Calculated properties

When MgCuO₂ (Pmn2₁) is calculated with PBE (remark: doubtful), the volume is 12.2 Å³ per atom.
When Hf₂SnGeO₈ (Immm) (+2.4% uniaxial strain along [100], other dimensions held) is calculated with PBEsol, the energy relative to the unstrained cell is 8.795 meV/atom and the uniaxial stress, positive in tension is 10.35 GPa.
When In4Ga3AlN8 (P3m1) (-1% biaxial strain in the (11-20) plane) is calculated with r2SCAN, the strain normal to the (11-20) plane is 0.842 %.
When HfAsI (P3m1) is calculated with PBE+D3(BJ), the static dielectric constant is 20.3.
We ran RPBE on magnesium ditantalate (Cmmm) and found that its mean electron effective mass is 0.96 electron masses.
We ran PBE on TiVZn6 (P4/mmm) (+1.5% uniaxial strain along [110]) and found that its mean transverse strain is -0.432 %.
When HfZn2Al (P4/mmm) (on the lattice of HfZn2Ga) is calculated with PBEsol, the density of states within about 0.2 eV of the Fermi level is 0.284 states/eV per atom, the mean Fermi velocity is 7.018 10⁵ m/s, the shear modulus (Hill average) is 77.69 GPa, the Young's modulus (Hill average) is 191.7 GPa, the elastic constant C11 is 205.5 GPa and the elastic constant C12 is 90.60 GPa.
When KLiSe (P4/nmm) (+1.6% uniaxial strain along [100]) is calculated with PBE, the calculated band gap is 2.53 eV.
When GeSi₃ (P3m1) (+1.5% biaxial strain in the (0001) plane) is calculated with CHGNet 0.3.0 (machine-learned potential), the energy relative to the unstrained cell is 2.702 meV/atom and the mean in-plane stress, positive in tension is 1.324 GPa.
We ran PBEsol on hexagonal close-packed zinc metal (-2% uniaxial strain along [0001]) and found that its density of states within about 0.2 eV of the Fermi level is 0.182 states/eV per atom, its mean Fermi velocity is 14.37 10⁵ m/s and its uniaxial stress, positive in tension is -2.407 GPa.
We ran PBEsol on Cd₃SeTe₂ (Cm) and found that its energy relative to the Cm order with 39% unlike pairs is -1.177 meV/atom.
We ran PBE on zinc-blende GaP (F-43m) and found that its volume is 21.3 Å³ per atom. When it is measured, the volume is 20.24 Å³/atom (diffraction).
When Ti₂GeSi₃ (C2) is calculated with PET-OMat-S (machine-learned potential), the volume is 14.6 Å³ per atom.
When Ge₂InTaO₆ (P4/mmm) is calculated with r²SCAN+rVV10, the formation energy is -1.58 eV per atom.
We ran PET-OMat-S (machine-learned potential) on Hg₄TeSe₃ (P4̄3m) (+2% biaxial strain in the (001) plane) and found that its energy relative to the unstrained cell is 3.007 meV/atom and its mean in-plane stress, positive in tension is 0.727 GPa.
When cassiterite (stannic oxide) (+1.5% uniaxial strain along [001]) is calculated with PBE (remark: without LO-TO splitting), the highest zone-center phonon frequency is 704 cm⁻¹. Measurements on unstrained SnO2 (rutile, P42/mnm) find a highest zone-centre phonon of 776 cm⁻¹ (single crystal, B2g, Raman).
When BaSrRu₂O₆ (P4/mmm) (-3% biaxial strain in the (001) plane) is calculated with WC (remark: doubtful), the spin polarisation near the Fermi level is 11.40 % and the largest spin moment on one atom is 0.816 μB.
When GaAlP₂ (P3m1) (+0.75% uniaxial strain along [11-20]) is calculated with MS2, the hole mass (harmonic mean over directions) is 0.342 m_e, the energy relative to the unstrained cell is 0.498 meV/atom and the uniaxial stress, positive in tension is 1.043 GPa.
We ran PBE+D3(BJ) on AgAlNCl (R3m) (remark: doubtful) and found that its mean Fermi velocity is 2.321 10⁵ m/s.
We ran LDA on Zr₃N (R3̄c) and found that its calculated band gap is 0.00 eV.
When an isolated sheet of WVSe₂Te₂ (+1.5% uniaxial strain along a shortest lattice vector) is calculated with PBEsol, the density of states within about 0.2 eV of the Fermi level is 0.510 states/eV per atom, the energy relative to the unstrained cell is 1.340 meV/atom and the uniaxial stress, positive in tension is 0.607 N/m.
We ran PBE+D3(BJ) on BiAsN₂F₂ (C2/c) (remark: doubtful: the k-points may have missed a band edge, or a crossing of bands) and found that its mean electron effective mass is 0.80 electron masses.
We ran PBE+D3(BJ) on W₃SnS₈ (P6̄m2) and found that its density of states within about 0.4 eV of the Fermi level is 0.079 states/eV per atom.
When InLiO (P4/mmm) (+1% biaxial strain in the (001) plane) is calculated with LDA, the volume is 13.0 Å³ per atom.